DFT results

wurtzite GaSb (P6<sub>3</sub>mc, #186), (10-10) surface, 3.8 Å thick / DFT-PBE / VBM depth below vacuum: 4.95 eV [experiment: GaSb (F-43m): ionisation energy 4.91 eV]
zincblende CdO, (110) surface, 14.6 Å thick / PBE+D3(BJ) / EA: 5.31 eV
NaYZnN<sub>2</sub> (sodium yttrium zinc nitride) (I4mm, #107) / PET-OMAD-S (machine-learned potential) / bulk elastic modulus: 89 GPa
Ga2S3 (R-3), (11-20) surface, 12.4 Å film / RPBE+D3 (remark: doubtful: the cells may differ in a second way, such as a distortion that only some of them made, so their differences needn't come from the stated change) / EA: 4.46 eV
HfW<sub>2</sub>CrN<sub>2</sub> (hafnium tungsten chromium nitride) (P4mm, #99) / PET-OMat-S (machine-learned potential) / isotropic shear modulus μ (Hill approximation): 145.1 GPa / VRH Young's modulus: 372.8 GPa / stiffness matrix element C11: 456.9 GPa / stiffness matrix element C12: 273.1 GPa / stiffness matrix element C13: 169.9 GPa / stiffness matrix element C33: 466.1 GPa
TaSe2 (P63/mmc), sheet, 1 layer / r2SCAN+rVV10 / workfunction: 5.53 eV [experiment: TaSe2 (P63/mmc): work function 5.5 eV (film, 4 layers, in-situ ultraviolet photoemission)]
SnGeO<sub>4</sub> (Cmmm, #65), (010) surface, 6.6 Å thick / hybrid DFT (HSE06) / computed energy band gap: 2.69 eV
intermetallic Ti<sub>2</sub>TaRuAl<sub>8</sub> (Amm2, #38), neutral antisite Al on the Ti sublattice (site 1 of 2), pure-element reservoirs, 36-atom supercell / DFT (r2SCAN) (remark: doubtful: it includes the strain energy of another functional's geometry) / E<sub>f</sub>: 2.00 eV
TiN (titanium nitride), (001) surface, 6.3 Å thick / DFT (LDA) / workfunction: 3.35 eV [experiment: TiN (Fm-3m): work function 3.75 eV]
NaLi<sub>5</sub>Sb<sub>2</sub> (sodium lithium antimonide) (P3m1, #156) / DFT (LDA) / bulk elastic modulus: 30 GPa
VOBr (Pmmn, #59), atomically thin sheet, number of layers: 1 / PBE+D3(BJ) / heat of formation: -1.66 eV atom⁻¹
Nb<sub>2</sub>AsP (Imm2, #44), neutral interstitial Cu atom, pure-element reservoirs, 36-atom supercell / DFT (LDA) (remark: doubtful: it includes the strain energy of another functional's geometry) / E<sub>f</sub>: 1.33 eV
MgGeBr<sub>6</sub> (R3, #146), atomically thin sheet, 2-layer / PBE+D3(BJ) / cleavage energy: 0.20 J/m²
GeS<sub>2</sub> (P4<sub>2</sub>/nmc, #137), atomically thin sheet, 3-layer / PBE+D3(BJ) / average nearest-neighbor distance: 2.248 Å / z<sub>max</sub> − z<sub>min</sub> of the atomic positions: 13.74 Å / mean interlayer distance: 5.447 Å
bcc Au / DFT-PBEsol / a: 3.262 Å
intermetallic TiIn<sub>3</sub> (Imm2, #44) / DFT-PBEsol / average nearest-neighbor distance around In (CN = 12): 3.111 Å
As<sub>2</sub>Sb<sub>2</sub>S<sub>3</sub>Te<sub>3</sub> (C2/m, #12), (010) surface, 6.0 Å thick / DFT-PBE / EA: 4.70 eV
α-NaFeO2-type HfSrN<sub>2</sub> / DFT (LDA) / a: 3.293 Å / c: 17.47 Å / theoretical density: 8.934 g/cm^3 / average nearest-neighbor distance: 2.316 Å / minimum atomic pair distance r<sub>min</sub>: 2.226 Å [experiment: a = 3.345, c = 17.678 Å (powder X-ray diffraction)]
intermetallic Fe<sub>5</sub>Co<sub>2</sub> (C2/m, #12), (110) surface, 11.5 Å thick / PET-OMat-S (machine-learned potential) / specific surface energy: 2.64 J/m²
CoCu (P63/mmc), (10-10) surface, 8.5 Å film / DFT-PBEsol / average nearest-neighbor distance: 2.407 Å / distance between the top and bottom atomic planes of the slab: 7.269 Å / minimum atomic pair distance r<sub>min</sub>: 2.308 Å
SnGe (tin germanide) (F-43m, #216), (110) surface, d<sub>slab</sub> = 6.5 Å, hydrogen termination / MACE-MPA-0 (machine-learned potential) / surface energy referenced to the bulk and molecular H<sub>2</sub>: 0.385 J/m²
intermetallic CuAuSn (I4/mmm, #139) / DFT (LDA) (remark: doubtful: it includes the strain energy of another functional's geometry) / heat of formation: -0.09 eV atom⁻¹
K<sub>2</sub>ClBr (P4/mmm, #123), (110) surface, 9.8 Å thick / HSE06@PBE / computed energy band gap: 5.72 eV
intermetallic LiNiCdIn (F-43m, #216) / PW91 (remark: doubtful: it includes the strain energy of another functional's geometry) / heat of formation: -0.19 eV atom⁻¹
GeSi<sub>2</sub> (P3m1, #156), (11-20) surface, d<sub>slab</sub> = 7.9 Å, hydrogen termination / HSEsol / computed energy band gap: 1.83 eV
O3-NaCoO2 (R-3m), (11-20) surface, 10.1 Å film / WC / workfunction: 3.05 eV
Sb2S3 (R-3m), I substituting for S (3-fold site), 1 in 21 / DFT (LDA) (remark: doubtful: it includes the strain energy of another functional's geometry) / energy of substitution: 0.26 eV
Zn<sub>3</sub>Al<sub>2</sub>S<sub>6</sub> (zinc aluminum sulfide) (R3, #146), In replacing Zn, 1 out of 9 / DFT-PBE (remark: doubtful: it includes the strain energy of another functional's geometry) / energy of substitution: 1.65 eV
alpha-cristobalite-like CO<sub>2</sub>, (100) surface, 8.2 Å thick / PET-OMat-S (machine-learned potential) / specific surface energy: -0.68 J/m²
intermetallic RhPd<sub>2</sub> (P-3m1, #164), (0001) surface, 20.2 Å thick / DFT-PBEsol / computed energy band gap: 0.00 eV
ordered Al0.5In0.5GaO3 (R3) / DFT-PBEsol / polycrystalline shear wave velocity: 3.883 km s⁻¹ / Debye temperature from elastic constants: 597.9 K
PbSn<sub>2</sub>Ge<sub>8</sub>Si<sub>3</sub> (Cm, #8) / DFT (r2SCAN) (remark: doubtful) / D(E) averaged from about 0.4 eV below to about 0.4 eV above E<sub>F</sub>: 0.092 states/eV per atom